Benchmark for K2InSi4O10(OH) (P21/m)

Volume: calculated: r2SCAN 13.63 Å³/atom | experiment: 13.51 Å³/atom (293 K, diffraction)